rev-vdW-DF2 predicts that rhombohedral WS2 (+1% uniaxial strain along [11-20], other dimensions held) has a strain energy E_s of 1.220 meV atom⁻¹ and a uniaxial stress (tension positive) of 2.347 GPa.
DFT-r2SCAN predicts that Cd5S2Te3 (I-4m2, #119) has a density ρ of 5.414 g/cm^3, a nearest-neighbor distance averaged over all atoms of 2.701 Å, a length of lattice vector a of 4.478 Å, a unit cell dimension c of 30.87 Å and an average nearest-neighbor distance at the 4-coordinate Cd site of 2.725 Å.
PBEsol+DMFT gives L12 Ni3Sn (Pm-3m, #221) (+3% biaxial strain in the (001) plane) a maximum dynamically screened moment of a d shell in the paramagnetic state of 0.123 Bohr magnetons, a maximum instantaneous local moment of a d shell of 0.999 Bohr magnetons and a quasi-particle mass in units of the bare band mass of 1.640.
DFT-r2SCAN predicts that Li2CdI4 (P-42m, #111) has a computed E_gap of 3.09 eV.
vdW-DF2 predicts that CdTl4Sb4Te (R3m) has a lowest optical phonon frequency at Γ (imaginary shown as negative) of 14.55 1/cm.
DFT-r2SCAN gives Ti3Mo2Ni (P4/mmm, #123) (on the lattice of Ti3Mo2Al) a room-temperature resistivity of 48.5 μΩ-cm.
WC gives K4CdBi2 (R-3m, #166) an electron band mass of 0.18 m0.
DFT-r2SCAN predicts that cubic TiAl3 has a ν_H of 0.226, a longitudinal sound speed in the polycrystalline material of 7.976 km s⁻¹, a transverse acoustic velocity v_T in polycrystalline form of 4.747 km s⁻¹ and a Debye temperature Θ_D from the average sound velocity of 628.1 K. Experimentally, TiAl3 (I4/mmm) has a Poisson's ratio of 0.16 (single crystal) and a Debye temperature of 681 K (single crystal, 295 K, from elastic constants, ultrasonic velocities).
HSE06+D3 predicts that Se (Cmcm, #63) has a density ρ of 4.218 g/cm^3, a nearest-neighbor distance averaged over all atoms of 2.147 Å, a length of lattice vector a of 10.21 Å, a cell parameter along the b axis of 5.828 Å, a unit cell dimension c of 4.178 Å and an average distance from the Se site to its first coordination shell of 2.147 Å. When Se (hexagonal (metallic), P3121) is measured, the density is 4.79 g/cm³.
optB88-vdW gives ZnScAsSe (R3m, #160) an electron band mass of 0.18 m0.
PET-OMAD-S (machine-learned potential) predicts that ScInN2 (P2/m, #10) (remark: without LO-TO splitting) has a highest Γ-point phonon frequency of 588 1/cm.
DFT-r2SCAN gives ScCu2GaO4 (P-3m1, #164) (+0.75% biaxial strain in the (0001) plane) a strain energy E_s of 0.914 meV atom⁻¹ and an average in-plane stress (tensile positive) of 1.968 GPa.
TPSSh predicts that RbLiMgS2 (I-4m2) (on the lattice of KLiMgS2) has a computed smallest valence-to-conduction band gap at the same k-point of 4.434 eV.
HSE06+D3 predicts that SiSe2 (Ibam, #72) has a density ρ of 3.437 g/cm^3, a nearest-neighbor distance averaged over all atoms of 2.275 Å, a length of lattice vector a of 5.889 Å, a cell parameter along the b axis of 10.43 Å, a unit cell dimension c of 5.853 Å and an average nearest-neighbor distance at the 2-coordinate Se site of 2.275 Å. Experiment gives SiSe2 (Ibam) a density of 3.65 g/cm³ and a = 5.998 Å (structure determination, on the paper's own axes).
DFT-r2SCAN gives TaS (P63/mmc, #194) a length of lattice vector a of 3.249 Å, a unit cell dimension c of 6.693 Å, a density ρ of 11.56 g/cm^3 and a nearest-neighbor distance averaged over all atoms of 2.514 Å. Experimentally, TaS (phase not stated) has a density of 9.2 g/cm³.
mBEEF predicts that Mg2CdIr9 (Imm2) has an electronic density of states near the Fermi level (within about 0.4 eV) of 0.552 states/eV per atom and an energy of mixing ΔE_mix (reference states: MgIr3 and CdIr3, both in space group Imm2) of -6.789 meV atom⁻¹.